How well do first-principles methods describe KFe3(HPO4)2(H2PO4)F2 (C2/c)?

Volume: lab: 11.20 Å³/atom (293 K, diffraction) | calculated: r2SCAN+U 11.22 Å³/atom